Computed values

## VO (Pmmn)
r2SCAN results
volume: 10 Å³ per atom
observed: VO (Fm-3m): volume 8.57 Å³/atom (diffraction)

## Y3C (Immm, orthorhombic)
rev-vdW-DF2 results
net magnetic moment: 0.0 μB per atom

## Pd5InAs (P4/mmm)
r2SCAN results
density: 10.60 g/cm³
energy above competing phases: -43 meV/atom
cohesive energy: 4.21 eV/atom
states at Fermi level: 0.15 per eV per atom

## ZnAlAsS (Pca21, orthorhombic)
r2SCAN results
shear modulus: 39 GPa
Young's modulus: 100 GPa

## Ti2MnOs (Fm-3m)
r2SCAN results
theoretical band gap: 0.0 eV

## K2P2S6 (Immm, orthorhombic)
r²SCAN+rVV10 results
elongation of the equilibrium shape: 1.38
flatness of the equilibrium shape: 1.152
share of the equilibrium shape on its main form of face: 50 %
mean surface energy of the equilibrium shape: 0.18 J/m²
formation energy of a 5 nm particle: -0.756 eV per atom
sphericity of the equilibrium shape: 0.85

## (100)-oriented PdN6O14 surface (P21/c, monoclinic)
r²SCAN+rVV10 results
ionization potential: 5.8 eV

## (001)-oriented Hf3C2O surface (C2/m, monoclinic)
r²SCAN+rVV10 results
surface energy: 2.3 J/m²